Simulation summary

According to DFT-r2SCAN, V2W3Mo in C2/m has an unscreened plasma frequency of 5.93 eV, a square root of the mean-square Fermi velocity of 6.55 ×10⁵ m/s, an interconnect figure of merit ρλ of 9.90 ×10⁻¹⁶ Ω m², a minimum plasma frequency of 5.28 eV, a largest intraband plasma frequency of 6.45 eV and a resistivity–mean free path product along the best axis of 8.27 ×10⁻¹⁶ Ω m². At the DFT-r2SCAN level, Ti5Ga3 in P63/mcm shows an unscreened plasma frequency of 1.87 eV, a square root of the mean-square Fermi velocity of 2.23 ×10⁵ m/s, an interconnect figure of merit ρλ of 34.1 ×10⁻¹⁶ Ω m², a minimum plasma frequency of 1.57 eV, a largest intraband plasma frequency of 2.34 eV and a resistivity–mean free path product along the best axis of 26.0 ×10⁻¹⁶ Ω m². At the DFT-r2SCAN level, intermetallic La3YIn12 in P4/mmm shows an unscreened plasma frequency of 5.34 eV, a square root of the mean-square Fermi velocity of 7.38 ×10⁵ m/s, an interconnect figure of merit ρλ of 13.9 ×10⁻¹⁶ Ω m², a minimum plasma frequency of 5.34 eV, a largest intraband plasma frequency of 5.36 eV and a resistivity–mean free path product along the best axis of 13.9 ×10⁻¹⁶ Ω m². At the DFT-r2SCAN level, platinum silicide (PtSi) in P4/nmm shows an unscreened plasma frequency of 4.65 eV, a square root of the mean-square Fermi velocity of 10.3 ×10⁵ m/s, an interconnect figure of merit ρλ of 24.3 ×10⁻¹⁶ Ω m², a minimum plasma frequency of 4.59 eV, a largest intraband plasma frequency of 4.76 eV and a resistivity–mean free path product along the best axis of 22.1 ×10⁻¹⁶ Ω m². In experiments on PtSi (Pnma), the plasma energy is 3.69 eV (film, IR ellipsometry). According to DFT-r2SCAN, lanthanum nickel boride (LaNi2B2) in C2/c has an unscreened plasma frequency of 2.96 eV, a square root of the mean-square Fermi velocity of 3.04 ×10⁵ m/s, an interconnect figure of merit ρλ of 18.0 ×10⁻¹⁶ Ω m², a minimum plasma frequency of 2.79 eV, a largest intraband plasma frequency of 3.20 eV and a resistivity–mean free path product along the best axis of 16.2 ×10⁻¹⁶ Ω m². According to DFT-r2SCAN, Ca6Au5P in Cmmm has an unscreened plasma frequency of 3.67 eV, a square root of the mean-square Fermi velocity of 5.32 ×10⁵ m/s, an interconnect figure of merit ρλ of 21.1 ×10⁻¹⁶ Ω m², a minimum plasma frequency of 2.68 eV, a largest intraband plasma frequency of 4.40 eV and a resistivity–mean free path product along the best axis of 15.9 ×10⁻¹⁶ Ω m². At the DFT-r2SCAN level, strontium gallium antimonide (Sr5Ga2Sb) in I4/mcm shows an unscreened plasma frequency of 1.72 eV, a square root of the mean-square Fermi velocity of 3.22 ×10⁵ m/s, an interconnect figure of merit ρλ of 58.6 ×10⁻¹⁶ Ω m², a minimum plasma frequency of 1.47 eV, a largest intraband plasma frequency of 1.83 eV and a resistivity–mean free path product along the best axis of 50.6 ×10⁻¹⁶ Ω m². At the r2SCAN+rVV10 level, intermetallic InGa2Bi2 in P4/mbm shows an unscreened plasma frequency of 6.05 eV, a square root of the mean-square Fermi velocity of 9.85 ×10⁵ m/s, an interconnect figure of merit ρλ of 14.2 ×10⁻¹⁶ Ω m², a minimum plasma frequency of 5.03 eV, a largest intraband plasma frequency of 7.70 eV and a resistivity–mean free path product along the best axis of 9.57 ×10⁻¹⁶ Ω m². At the DFT-r2SCAN level, intermetallic VCuZn in I4mm shows an unscreened plasma frequency of 4.48 eV, a square root of the mean-square Fermi velocity of 4.91 ×10⁵ m/s, an interconnect figure of merit ρλ of 12.9 ×10⁻¹⁶ Ω m², a minimum plasma frequency of 3.21 eV, a largest intraband plasma frequency of 5.00 eV and a resistivity–mean free path product along the best axis of 10.5 ×10⁻¹⁶ Ω m². At the DFT-r2SCAN level, HfZrS in P3m1 shows an unscreened plasma frequency of 3.20 eV, a square root of the mean-square Fermi velocity of 5.39 ×10⁵ m/s, an interconnect figure of merit ρλ of 27.9 ×10⁻¹⁶ Ω m², a minimum plasma frequency of 2.72 eV, a largest intraband plasma frequency of 3.99 eV and a resistivity–mean free path product along the best axis of 20.3 ×10⁻¹⁶ Ω m². At the DFT-r2SCAN level, intermetallic CuAg2Au2Zn in Pmc2_1 shows an unscreened plasma frequency of 6.32 eV, a square root of the mean-square Fermi velocity of 10.5 ×10⁵ m/s, an interconnect figure of merit ρλ of 13.9 ×10⁻¹⁶ Ω m², a minimum plasma frequency of 6.22 eV, a largest intraband plasma frequency of 6.42 eV and a resistivity–mean free path product along the best axis of 13.3 ×10⁻¹⁶ Ω m². According to DFT-r2SCAN, intermetallic NiSn4 in P4/mmm has an unscreened plasma frequency of 7.02 eV, a square root of the mean-square Fermi velocity of 10.4 ×10⁵ m/s, an interconnect figure of merit ρλ of 10.7 ×10⁻¹⁶ Ω m², a minimum plasma frequency of 6.78 eV, a largest intraband plasma frequency of 7.14 eV and a resistivity–mean free path product along the best axis of 10.6 ×10⁻¹⁶ Ω m². At the DFT-r2SCAN level, IrCuZn2 in Pmmn shows an unscreened plasma frequency of 5.53 eV, a square root of the mean-square Fermi velocity of 7.75 ×10⁵ m/s, an interconnect figure of merit ρλ of 13.0 ×10⁻¹⁶ Ω m², a minimum plasma frequency of 4.91 eV, a largest intraband plasma frequency of 5.86 eV and a resistivity–mean free path product along the best axis of 11.4 ×10⁻¹⁶ Ω m². According to DFT-r2SCAN, intermetallic VCo2Pt3 in Cmmm has an unscreened plasma frequency of 4.16 eV, a square root of the mean-square Fermi velocity of 3.62 ×10⁵ m/s, an interconnect figure of merit ρλ of 12.2 ×10⁻¹⁶ Ω m², a minimum plasma frequency of 3.97 eV, a largest intraband plasma frequency of 4.31 eV and a resistivity–mean free path product along the best axis of 11.7 ×10⁻¹⁶ Ω m². According to DFT-r2SCAN, ScMg2In in Cmcm has an unscreened plasma frequency of 3.68 eV, a square root of the mean-square Fermi velocity of 5.14 ×10⁵ m/s, an interconnect figure of merit ρλ of 20.3 ×10⁻¹⁶ Ω m², a minimum plasma frequency of 3.31 eV, a largest intraband plasma frequency of 4.12 eV and a resistivity–mean free path product along the best axis of 17.3 ×10⁻¹⁶ Ω m². According to DFT-r2SCAN, intermetallic LaPdGaAl2 in Imm2 has an unscreened plasma frequency of 4.64 eV, a square root of the mean-square Fermi velocity of 6.15 ×10⁵ m/s, an interconnect figure of merit ρλ of 14.5 ×10⁻¹⁶ Ω m², a minimum plasma frequency of 4.31 eV, a largest intraband plasma frequency of 4.85 eV and a resistivity–mean free path product along the best axis of 13.3 ×10⁻¹⁶ Ω m². According to DFT-r2SCAN, calcium platinum silicide (Ca3PtSi3) in C2/m has an unscreened plasma frequency of 2.96 eV, a square root of the mean-square Fermi velocity of 5.02 ×10⁵ m/s, an interconnect figure of merit ρλ of 29.5 ×10⁻¹⁶ Ω m², a minimum plasma frequency of 2.01 eV, a largest intraband plasma frequency of 4.08 eV and a resistivity–mean free path product along the best axis of 16.8 ×10⁻¹⁶ Ω m². At the DFT-r2SCAN level, intermetallic SrPd2In2 in P4/nmm shows an unscreened plasma frequency of 4.90 eV, a square root of the mean-square Fermi velocity of 6.77 ×10⁵ m/s, an interconnect figure of merit ρλ of 14.5 ×10⁻¹⁶ Ω m², a minimum plasma frequency of 3.55 eV, a largest intraband plasma frequency of 5.45 eV and a resistivity–mean free path product along the best axis of 11.5 ×10⁻¹⁶ Ω m². At the DFT-r2SCAN level, lanthanum iridium silicide (La3Ir4Si4) in Immm shows an unscreened plasma frequency of 2.87 eV, a square root of the mean-square Fermi velocity of 3.47 ×10⁵ m/s, an interconnect figure of merit ρλ of 22.7 ×10⁻¹⁶ Ω m², a minimum plasma frequency of 1.78 eV, a largest intraband plasma frequency of 3.47 eV and a resistivity–mean free path product along the best axis of 14.8 ×10⁻¹⁶ Ω m². According to DFT-r2SCAN, intermetallic La2NiRh3Ga4 in P-4m2 has an unscreened plasma frequency of 4.09 eV, a square root of the mean-square Fermi velocity of 4.47 ×10⁵ m/s, an interconnect figure of merit ρλ of 13.9 ×10⁻¹⁶ Ω m², a minimum plasma frequency of 3.02 eV, a largest intraband plasma frequency of 4.54 eV and a resistivity–mean free path product along the best axis of 11.0 ×10⁻¹⁶ Ω m². According to DFT-r2SCAN, strontium gold germanide (SrAu3Ge3) in P2_1/m has an unscreened plasma frequency of 2.69 eV, a square root of the mean-square Fermi velocity of 4.80 ×10⁵ m/s, an interconnect figure of merit ρλ of 34.7 ×10⁻¹⁶ Ω m², a minimum plasma frequency of 2.25 eV, a largest intraband plasma frequency of 3.25 eV and a resistivity–mean free path product along the best axis of 24.6 ×10⁻¹⁶ Ω m². According to DFT-r2SCAN, intermetallic RhZnAl4 in I4_1/amd has an unscreened plasma frequency of 6.46 eV, a square root of the mean-square Fermi velocity of 8.76 ×10⁵ m/s, an interconnect figure of merit ρλ of 10.8 ×10⁻¹⁶ Ω m², a minimum plasma frequency of 6.45 eV, a largest intraband plasma frequency of 6.46 eV and a resistivity–mean free path product along the best axis of 10.7 ×10⁻¹⁶ Ω m². According to DFT-r2SCAN, intermetallic YPd2Zn3 in P6/mmm has an unscreened plasma frequency of 6.16 eV, a square root of the mean-square Fermi velocity of 7.02 ×10⁵ m/s, an interconnect figure of merit ρλ of 9.98 ×10⁻¹⁶ Ω m², a minimum plasma frequency of 5.60 eV, a largest intraband plasma frequency of 7.17 eV and a resistivity–mean free path product along the best axis of 8.01 ×10⁻¹⁶ Ω m². At the DFT-r2SCAN level, intermetallic Ni2Pt6Au in C2/m shows an unscreened plasma frequency of 5.72 eV, a square root of the mean-square Fermi velocity of 5.40 ×10⁵ m/s, an interconnect figure of merit ρλ of 8.88 ×10⁻¹⁶ Ω m², a minimum plasma frequency of 2.05 eV, a largest intraband plasma frequency of 7.28 eV and a resistivity–mean free path product along the best axis of 5.56 ×10⁻¹⁶ Ω m². According to DFT-r2SCAN, intermetallic BaSr8 in I4/mmm has an unscreened plasma frequency of 2.66 eV, a square root of the mean-square Fermi velocity of 4.68 ×10⁵ m/s, an interconnect figure of merit ρλ of 33.6 ×10⁻¹⁶ Ω m², a minimum plasma frequency of 2.61 eV, a largest intraband plasma frequency of 2.75 eV and a resistivity–mean free path product along the best axis of 30.9 ×10⁻¹⁶ Ω m². At the DFT-r2SCAN level, strontium gold gallium germanide (SrAu2GaGe) in P4/nmm shows an unscreened plasma frequency of 5.20 eV, a square root of the mean-square Fermi velocity of 7.37 ×10⁵ m/s, an interconnect figure of merit ρλ of 14.3 ×10⁻¹⁶ Ω m², a minimum plasma frequency of 4.83 eV, a largest intraband plasma frequency of 5.37 eV and a resistivity–mean free path product along the best axis of 12.8 ×10⁻¹⁶ Ω m². At the DFT-r2SCAN level, ScMg5Rh6 in Cmmm shows an unscreened plasma frequency of 5.95 eV, a square root of the mean-square Fermi velocity of 6.87 ×10⁵ m/s, an interconnect figure of merit ρλ of 9.82 ×10⁻¹⁶ Ω m², a minimum plasma frequency of 5.74 eV, a largest intraband plasma frequency of 6.20 eV and a resistivity–mean free path product along the best axis of 9.23 ×10⁻¹⁶ Ω m². According to DFT-r2SCAN, La2Rh4GeSi3 in P-4m2 has an unscreened plasma frequency of 4.08 eV, a square root of the mean-square Fermi velocity of 4.47 ×10⁵ m/s, an interconnect figure of merit ρλ of 14.0 ×10⁻¹⁶ Ω m², a minimum plasma frequency of 2.01 eV, a largest intraband plasma frequency of 4.79 eV and a resistivity–mean free path product along the best axis of 10.3 ×10⁻¹⁶ Ω m². According to DFT-r2SCAN, intermetallic V8MoCr2 in C2/m has an unscreened plasma frequency of 4.77 eV, a square root of the mean-square Fermi velocity of 2.99 ×10⁵ m/s, an interconnect figure of merit ρλ of 7.04 ×10⁻¹⁶ Ω m², a minimum plasma frequency of 3.61 eV, a largest intraband plasma frequency of 6.15 eV and a resistivity–mean free path product along the best axis of 4.40 ×10⁻¹⁶ Ω m². At the r2SCAN+rVV10 level, lanthanum gold telluride (La4AuTe3) in Cmmm shows an unscreened plasma frequency of 2.35 eV, a square root of the mean-square Fermi velocity of 3.16 ×10⁵ m/s, an interconnect figure of merit ρλ of 31.3 ×10⁻¹⁶ Ω m², a minimum plasma frequency of 1.76 eV, a largest intraband plasma frequency of 2.91 eV and a resistivity–mean free path product along the best axis of 21.4 ×10⁻¹⁶ Ω m². At the DFT-r2SCAN level, potassium lithium rhodium oxide (KLi6RhO6) in R-3m shows an unscreened plasma frequency of 0.92 eV, a square root of the mean-square Fermi velocity of 1.34 ×10⁵ m/s, an interconnect figure of merit ρλ of 78.6 ×10⁻¹⁶ Ω m², a minimum plasma frequency of 0.75 eV, a largest intraband plasma frequency of 0.99 eV and a resistivity–mean free path product along the best axis of 67.8 ×10⁻¹⁶ Ω m². According to DFT-r2SCAN, intermetallic Ca4Ag3Sn in Pmm2 has an unscreened plasma frequency of 3.51 eV, a square root of the mean-square Fermi velocity of 4.98 ×10⁵ m/s, an interconnect figure of merit ρλ of 22.0 ×10⁻¹⁶ Ω m², a minimum plasma frequency of 2.57 eV, a largest intraband plasma frequency of 4.49 eV and a resistivity–mean free path product along the best axis of 14.1 ×10⁻¹⁶ Ω m².